DFT results

crystal & symmetry & theory & remark & highest optical phonon frequency at Γ [1/cm] & measured \\
\hline
zinc telluride (ZnTe) & F-43m & PBE & without LO-TO splitting & 167 & highest zone-centre phonon 177 cm⁻¹ (zinc blende, single crystal, 300 K, off-resonance Raman) \\